Calculated properties

As measured, InAs (F-43m) has a volume of 27.79 Å³/atom (diffraction). GFN1-xTB (tight binding) predicts that B1 indium monoarsenide has an atomic volume of 19 Å^3/atom.
PET-OMAD-S (machine-learned potential) gives SiSn in R-3m, #166 a shear modulus (VRH average) of 27.02 GPa, an E_VRH of 70.04 GPa, a C11 of 98.77 GPa, a C12 of 40.79 GPa, a C13 of 32.96 GPa and a C33 of 104.8 GPa.